First-principles data

DFT (PBEsol) gives B31 RhGe a lattice constant b of 3.252 Å and a lattice constant c of 6.443 Å. When it is measured, a = 5.704, b = 3.215, c = 6.504 Å (orthorhombic MnP-type, Pnma setting, single crystal X-ray diffraction, on the paper's own axes).
BEEF-vdW, with its ensemble's spread gives FeGa3 [P4_2/mnm, #136] a formation energy of -0.17 eV/atom. When it is measured, the formation enthalpy is -99.2 kJ/mol, or -0.257 eV/atom (powder, 298 K, direct synthesis calorimetry).